Computed values

Q: What does DFT (LDA) give for Zr3S2Se4 [#12] (in the unit cell of Sn3S2Se4)?
A: The computed direct band gap is 0.877 eV.

Q: What does MACE-MPA-0 (machine-learned potential) give for CaLa2HfZn4 [#166] (-1% [0001] uniaxial strain)?
A: The atomic volume is 23.6 Å³/atom.

Q: What does PET-OMat-S (machine-learned potential) give for ZnAl2 [I4/mmm] (at 4 GPa)?
A: The lowest ω_opt(Γ) (< 0 if imaginary) is 119.0 cm⁻¹.

Task: estimate the DFT-PBEsol result for RbPdIn [#216] (pressure: 1.5 GPa).
Answer: density of states within about 0.2 eV of the Fermi energy 0.518 states/eV per atom and average electron speed at the Fermi level 4.506 10⁵ m/s

Q: What does DFT-r2SCAN give for CeFe4P12 [#204] (in the unit cell of CeOs4P12)?
A: The computed direct band gap is 0.397 eV.
In experiments on unstrained CeFe4P12 (Im-3), the band gap is 0.15 eV (optical spectroscopy).

Q: What does DFT-r2SCAN give for ZrAg5Sn2 [#25]?
A: The cell parameter a is 4.706 Å, the lattice parameter b is 5.931 Å, the cell length c is 5.630 Å, the density ρ is 9.172 g/cm³ and the mean distance to the closest neighbouring atom is 2.929 Å.

Task: estimate the DFT-PBEsol result for Ru2Pt [Immm].
Answer: cell parameter a 2.694 Å, lattice parameter b 3.786 Å, cell length c 8.159 Å, density ρ 15.85 g/cm³ and mean distance to the closest neighbouring atom 2.638 Å

Q: What does PBE+D3(BJ) give for GeC7 [#187]?
A: The density of states within about 0.2 eV of the Fermi energy is 0.053 states/eV per atom.

Task: estimate the MACE-MPA-0+D3(BJ) (machine-learned potential) result for TiSiO4 [I41md].
Answer: E_form -3.00 eV atom⁻¹

Task: estimate the GFN1-xTB (tight binding) result for a two-dimensional (2D) nanosheet of niobium diselenide.
Answer: density of states within about 0.2 eV of the Fermi energy 1.599 states/eV per atom and average in-plane Young's modulus of the sheet 7.46 N/m

Task: estimate the DFT-r2SCAN result for Ni2SnBi [#187] (pressure: 4 GPa).
Answer: cell parameter a 3.977 Å, cell length c 15.30 Å, density ρ 10.58 g/cm³, mean distance to the closest neighbouring atom 2.564 Å, minimum distance from Sn to its nearest neighbors 2.583 Å and longest Sn bond length in the first coordination shell 2.630 Å

Task: estimate the DFT-PBEsol result for Fe2PtNi [#47].
Answer: atomic volume 12.2 Å³/atom

Task: estimate the DFT-PBE result for FeNiGe [P63/mmc].
Answer: computed E_g 0.00 eV

Task: estimate the SevenNet-l3i5 (machine-learned potential) result for ZrNbO4 [#18] (remark: without LO-TO splitting).
Answer: ω_max(Γ) 584 cm⁻¹

Q: What does GFN1-xTB (tight binding) give for zinc-blende gallium arsenide (under biaxial strain of +2.4% in the (110) plane, other dimensions fixed)?
A: The strain energy is 10.92 meV per atom and the mean in-plane stress σ_∥ (positive = tensile) is 2.863 GPa.

Q: What does MACE-MPA-0 (machine-learned potential) give for Rh3Si2 [#164] ((0001) plane strained biaxially by -2%)?
A: The lowest ω_opt(Γ) (< 0 if imaginary) is 176.9 cm⁻¹.

Q: What does PBE0@PBE give for CdZnS2 [#156] ((10-10) plane strained biaxially by +2.4%)?
A: The computed direct band gap is 2.680 eV.

Q: What does DFT-PBEsol give for Zn2PI [#160] (pressure: 1.5 GPa)?
A: The cell parameter a is 3.999 Å, the cell length c is 20.81 Å, the density ρ is 4.990 g/cm³, the mean distance to the closest neighbouring atom is 2.378 Å, the minimum distance from Zn to its nearest neighbors is 2.237 Å and the longest Zn bond length in the first coordination shell is 2.311 Å.

Task: estimate the SevenNet-0 (machine-learned potential) result for zinc metasilicate [#155] (+3.6% [0001] uniaxial strain).
Answer: strain energy 11.91 meV per atom and uniaxial tensile stress (negative in compression) 11.72 GPa

Q: What does DFT (LDA) give for TaMoC2 [#166]?
A: The density of states at the Fermi level is 0.435 states/eV per atom and the average electron speed at the Fermi level is 6.163 10⁵ m/s.

Q: What does DFT-r2SCAN give for cobalt triantimonide skutterudite (+1.5% [111] uniaxial strain)?
A: The atomic volume is 23.4 Å³/atom.
In the lab, unstrained CoSb3 (Im-3) shows a volume of 23.05 Å³/atom (diffraction).

Task: estimate the DFT-PBE result for FeSi-type ruthenium monosilicide [#198] (remark: doubtful: the gap is so narrow that the bands may be inverted).
Answer: directionally averaged hole effective mass (harmonic mean) 1.884 m_0

Task: estimate the DFT-PBEsol result for GaAlNP [#156] (remark: without LO-TO splitting).
Answer: ω_max(Γ) 543 cm⁻¹

Task: estimate the DFT-PBEsol result for double perovskite Ba2ScNbO6 [Fm-3m] (+0.8% biaxial strain in the (001) plane) (remark: without LO-TO splitting).
Answer: ω_max(Γ) 782 cm⁻¹

Task: estimate the MACE-MPA-0 (machine-learned potential) result for AgMg [#221] (remark: without LO-TO splitting).
Answer: ω_max(Γ) 186 cm⁻¹

Task: estimate the DFT-r2SCAN result for Ba2TiVS6 [#164] (remark: doubtful: it includes the strain energy of another functional's geometry).
Answer: E_form -1.76 eV atom⁻¹

Task: estimate the DFT-r2SCAN result for Pt3Zn3Sn2 [#25] (+1% [100] uniaxial strain).
Answer: cell parameter a 4.856 Å, lattice parameter b 5.931 Å, cell length c 4.640 Å, density ρ 12.66 g/cm³, mean distance to the closest neighbouring atom 2.648 Å and minimum distance from Sn to its nearest neighbors 2.710 Å

Q: What does DFT-PBE give for LaLuAl2O6 [#155] (remark: doubtful)?
A: The directionally averaged hole effective mass (harmonic mean) is 0.964 m_0.

Q: What does DFT (LDA) give for a sheet of YZrCl2?
A: The density of states within about 0.2 eV of the Fermi energy is 0.945 states/eV per atom.

Q: What does DFT (LDA) give for yttrium orthoaluminate [#156]?
A: The directionally averaged hole effective mass (harmonic mean) is 1.318 m_0.

Task: estimate the r²SCAN+D3(BJ)-ATM result for Ga2AlPAs2 [P3m1] (+1% biaxial strain in the (0001) plane).
Answer: computed E_g 1.39 eV

Task: estimate the DFT-r2SCAN result for Sr2MnGe2O8 [#100].
Answer: computed E_g sampled on the k-grid (possibly larger than the full-zone gap, set to 0 when less than 0.1 eV) 1.36 eV